First-principles data

compound  symmetry  measured  functional  result
Ba2SnSe3F2  Pnma  volume 25.42 Å³/atom (diffraction)  r2SCAN+rVV10  V/N 25.3 Å3/atom
In₅CoCa  P4/mmm, No. 123  -  DFT-r2SCAN  incompressibility 57 GPa
GaTi₅Sb₃  P6₃/mcm, No. 193  -  DFT-r2SCAN  formation enthalpy -0.62 eV per atom
silver chromium diselenide (AgCrSe₂)  R3m, No. 160  ordered moment 2.7 μB (for Cr, neutron diffraction), saturation moment per atom 0.7 μB (hexagonal delafossite-type, polar R3m, single crystal, in a saturating field, pulsed-field magnetization)  DFT-r2SCAN  maximum atomic magnetic moment μ_max 2.93 Bohr magnetons; μ0M 0.00 T; magnetic energy difference ΔE = E_other − EFM (lowest-energy other order) -2 meV per magnetic atom
InGeTe  R3̄m, No. 166  -  DFT-r2SCAN  incompressibility 21 GPa
PtMgO₃  R3c, No. 161  -  DFT-HSE06  computed minimum vertical gap between the valence and conduction bands 2.82 eV; computed Eg (with SOC) 2.73 eV
TaNb2C2  R-3m  -  PBEsol+DMFT at 600 K with a fixed double counting, paramagnetic  DMFT bandgap Eg in the PM phase 0.0 eV; mass renormalisation factor within DMFT 1.06; Sommerfeld parameter γ per f.u. in dynamical mean-field theory (DMFT) 4.3 mJ/(mol K²); equal-time local moment from DMFT 1.679 Bohr magnetons; DMFT local moment m_loc on long timescales 0.08 Bohr magnetons
Sr₃SiS₄  Pmmm, No. 47  -  DFT-r2SCAN  formation enthalpy -1.71 eV per atom